TcTiPb2O6 (Pc); r²SCAN; formation energy: -2.02 eV per atom
MnMg2O3 (I4/mmm), double counting: following, kelvin: 600; PBEsol+DMFT at 600 K, paramagnetic; gap of the paramagnet by DMFT: 3.6 eV; paramagnet's largest lasting local moment along one axis by DMFT: 4.8 μB; largest instantaneous local moment along one axis by DMFT: 4.84 μB
AlZnCsSe3 (P2221); HSE; calculated band gap: 2.56 eV
Zn2CuCsSe3 (P42/mmc); r2SCAN+rVV10; formation energy: -0.81 eV per atom
Rh2MnMg (P4/mmm); r²SCAN; formation energy: -0.47 eV per atom
ScH2 (Pnma); GGA-PBE; calculated band gap: 0.00 eV
Cr3B2O6 (P2/m); r2SCAN+U; formation energy: -2.17 eV per atom
InPtTiLi (F-43m); r²SCAN; density: 9.56 g/cm³; energy above competing phases: -63 meV/atom; cohesive energy: 4.34 eV/atom
K2P2S6 (Immm), gap: HSE06, wavelength: 589, thickness: 500; r2SCAN+rVV10 with independent particles and HSE06's gap, at long wavelengths; long-wave refractive index by independent particles: 2.11; long-wave birefringence by independent particles: 0.208
HfPdF6 (R-3); r²SCAN; magnetic moment: 0.00 μB per atom
NiLiF4 (I41md); r²SCAN; calculated band gap: 1.03 eV
ThSn2 (Cmcm); r²SCAN; density: 9.09 g/cm³; energy above competing phases: -54 meV/atom; cohesive energy: 4.74 eV/atom; states at Fermi level: 0.35 per eV per atom
Al2ScN3 (Cmc21); HSE; calculated band gap: 4.18 eV
antifluorite Rb2O; G₀W₀@r2SCAN; least direct gap by G0W0 from r2SCAN: 3.79 eV; excess of the least direct gap over the band gap by G0W0 from r2SCAN: 0.67 eV
CsAgPd2F6 (Pmn21); r²SCAN; volume: 15.5 Å³ per atom
Al2ZnS4 (I-4); r2SCAN+rVV10; volume: 20.5 Å³ per atom; vs experimental value: Al2ZnS4 (Fd-3m): volume = 17.88 Å³/atom (diffraction)